DFT results

DFT (PBEsol) gives the WNb(010) surface (Cmme, No. 67) (4.6 Å slab) a work function of 4.31 eV.

PBE+D3(BJ) predicts that a sheet of TiVSnS6 (Cm) (2 layers) (remark: doubtful) has a work function of 5.95 eV.

DFT (r2SCAN) predicts that the rock-salt TiN(001) surface (10.5 Å slab) has a work function of 2.75 eV. When TiN (Fm-3m) is measured, the work function is 3.74 eV (approximate value).

DFT (PBEsol) predicts that the (11-20) surface of ZrWC2 (P-6m2) (4.6 Å film) has a work function of 3.86 eV.

DFT (PBE) gives the Al$_2$CuNiPt(11$\bar{2}$0) surface (P3m1, No. 156) (8.1 Å slab) a work function of 4.47 eV.

PW91 predicts that the Cr$_2$PAs(100) surface (Pmn2$_1$, No. 31) (7.8 Å slab) (remark: doubtful) has a work function of 4.49 eV.

DFT (PBEsol) predicts that the Pd$_2$SrGe$_2$(100) surface (I4/mmm, No. 139) (8.7 Å slab) has a work function of 3.89 eV.

DFT (PBEsol) gives a (110) film of Hf2Au (about 9 Å thick, with Cd for the outermost Au) a work function of 4.36 eV.

DFT (PBEsol) predicts that the (100) surface of rutile CrO2 (P42/mnm) (11.0 Å film) has a work function of 6.01 eV.

DFT (LDA) predicts that the CdHf$_2$(001) surface (I4/mmm, No. 139) (20.6 Å slab) has a work function of 4.40 eV.

DFT (PBEsol) predicts that the AlYGe(010) surface (Cmcm, No. 63) (20.6 Å slab) has a work function of 2.59 eV.

DFT (r2SCAN) predicts that the VTaN$_2$(100) surface (Imm2, No. 44) (7.1 Å slab) has a work function of 4.42 eV.

DFT (PBE) gives a (111) slab of PtFe$_3$ (approximately 9 Å thick, with Os on the outermost Fe sites) a work function of 5.46 eV.

PBE+D3(BJ) gives the Al(110) surface (Fm$\bar{3}$m, No. 225) (8.5 Å slab) a work function of 3.97 eV. When the (110) surface of Al (Fm-3m) is measured, the work function is 4.28 eV (fcc, (110) face).

DFT (PBEsol) predicts that the (110) surface of RuO2 (Pa-3) (5.1 Å film) has a work function of 4.86 eV. When RuO2 (P42/mnm) is measured, the work function is 4.9 eV.

DFT (PBEsol) gives a (110) film of RuNiSi2 (about 8 Å thick) a work function of 4.79 eV.

DFT (r2SCAN) gives a (110) slab of FeCo (approximately 8 Å thick, with Al on the outermost Fe sites) a work function of 4.68 eV.

DFT (PBEsol) predicts that the NiIrGeSi(110) surface (Pmm2, No. 25) (6.8 Å slab) has a work function of 4.75 eV.

DFT (LDA) gives the (110) surface of beta-Sn (I41/amd) (6.3 Å film) a work function of 4.34 eV. In the lab, Sn (β, I41/amd) shows a work function of 4.5 eV (outgassed surface, photoelectric threshold).

WC gives a (001) slab of Cu$_4$Pt (thickness ≈ 13 Å, indexed as {110} in the underlying cubic cell, Ag substituted for the outermost Cu) a work function of 4.08 eV.

DFT (PBE) predicts that a (001) slab of CoSi (approximately 9 Å thick, with Ru on the outermost Co sites) has a work function of 4.27 eV.

DFT (PBEsol) predicts that the AlCuAg(100) surface (Imm2, No. 44) (4.5 Å slab) has a work function of 4.38 eV.

DFT (LDA) gives the InNi$_2$La$_2$(100) surface (P4/mbm, No. 127) (7.5 Å slab) a work function of 2.84 eV.

DFT (PBEsol) predicts that the TiHfSi$_2$(100) surface (Pmn2$_1$, No. 31) (9.2 Å slab) has a work function of 3.78 eV.